DFT results

formula  space group  case  lab value  functional  remark  result
ZrTaTi2Si4  Pmmm, No. 47  -  -  PET-OMAD-S (machine-learned potential)  -  atomic volume 15.4 Å^3/atom
SnO2 (tin dioxide)  I41/amd, No. 141  on the lattice of TiO2  unstrained SnO2 (P42/mnm): band gap = 3.5 eV (approximate)  HSE03  -  calculated energy band gap 4.99 eV
W2Mo2Se3Te5  P3m1  +1.12% shear strain between [1-100] and [0001]  -  rev-vdW-DF2  -  mean distance to the closest neighbouring atom 2.643 Å; shortest Te–neighbor distance in the first coordination shell 2.720 Å; largest Te–ligand distance in the first coordination shell 2.733 Å
Pd4GeSi3  Pm  -  -  PBE  -  lattice parameter a 5.687 Å; b lattice parameter 3.482 Å; unit-cell edge length c 6.236 Å; calculated density 7.833 g/cm3; mean distance to the closest neighbouring atom 2.469 Å; lattice parameter β (conventional cell) 90.03 °
SnMoS4  Imma, No. 74  -  -  SevenNet-0 (machine-learned potential)  without LO-TO splitting  highest optical phonon frequency at Γ 316 cm^-1
GaAs (gallium arsenide)  P63/mmc, No. 194  -  -  PBE  doubtful: it includes the strain energy of another functional's geometry  energy difference ΔE with respect to the wurtzite phase 342.5 meV/atom
α-molybdenum disilicide  -  -  volume = 13.42 Å³/atom (diffraction)  PET-OMat-S (machine-learned potential)  -  atomic volume 13.6 Å^3/atom
Sn4Ge2SeTe5  P3m1, No. 156  +1.5% biaxial strain in the (0001) plane  -  LAK  -  calculated energy band gap 0.51 eV
In6P5As  C222, No. 21  -  -  r²SCAN  -  largest In–ligand distance in the first coordination shell 2.622 Å
PbSnSeTe  R3m  -2.4% biaxial strain in the (0001) plane  -  PBEsol  without LO-TO splitting  highest optical phonon frequency at Γ 126 cm^-1
SrAlSnH  P3m1, No. 156  -  -  SCAN  -  average electron effective mass 0.27 m₀
ordered Al0.25In0.75N  Cm, No. 8  -2.25% biaxial strain in the (010) plane  -  r²SCAN  -  largest N–ligand distance in the first coordination shell 2.202 Å; ε_zz (z normal to the (010) plane) 2.089 %
ordered Hf0.5Zr0.5Cl3  P312, No. 149  at 1.5 GPa  -  PBE+D3(BJ)  -  atomic volume 22.5 Å^3/atom
ordered Hf0.5Zr0.25Ti0.25O2  P-42m, No. 111  -2.4% biaxial strain in the (001) plane  -  PW91  -  average electron effective mass 2.15 m₀
RhCo2  P-3m1, No. 164  +2% biaxial strain in the (0001) plane  -  PBE+rVV10L  -  calculated energy band gap 0.00 eV
ordered MoSe0.5Te1.5  Imm2, No. 44  -  -  r2SCAN+rVV10  doubtful  direction-averaged hole mass m_h (harmonic mean) 1.304 m₀
Na2Ca6BiSbO12  R-3  -  -  PBE  -  calculated density 4.389 g/cm3; mean distance to the closest neighbouring atom 2.174 Å; lattice parameter a 9.638 Å; unit-cell edge length c 11.42 Å; avg. NN distance at the Ca site (8 neighbors) 2.623 Å
stannite-type CuZn2GaS4  -  -0.75% uniaxial strain along [001]  -  r2SCANh  -  calculated energy band gap 2.55 eV
purple gold (AuAl2)  -  -  volume = 18.00 Å³/atom (diffraction)  MACE-MPA-0 (machine-learned potential)  -  atomic volume 18.5 Å^3/atom
monoclinic titanium monoxide  -  +2% biaxial strain in the (001) plane  -  GFN1-xTB (tight binding)  doubtful: it relaxed to a cell whose proportions differ from the given one's by over 8%  D(E) averaged from about 0.2 eV below to about 0.2 eV above E_F 1.315 states/eV per atom; E_strain 5.656 meV/atom; mean in-plane stress σ_∥ (positive = tensile) 3.666 GPa
PbSi4C5  R3m, No. 160  -1.2% biaxial strain in the (0001) plane  -  PBE  without LO-TO splitting  highest optical phonon frequency at Γ 917 cm^-1
TaMoS4  -  ultrathin sheet  -  r2SCAN+rVV10  -  workfunction 6.11 eV
KSbO3 (potassium metaantimonate)  Pnma, No. 62  -  KSbO3 (R-3): volume = 15.11 Å³/atom (diffraction)  PET-OMAD-S (machine-learned potential)  doubtful  atomic volume 12.6 Å^3/atom
Cd4Mg2S5Te  P3m1, No. 156  -  -  PBE  -  formation energy from the elements -0.81 eV atom⁻¹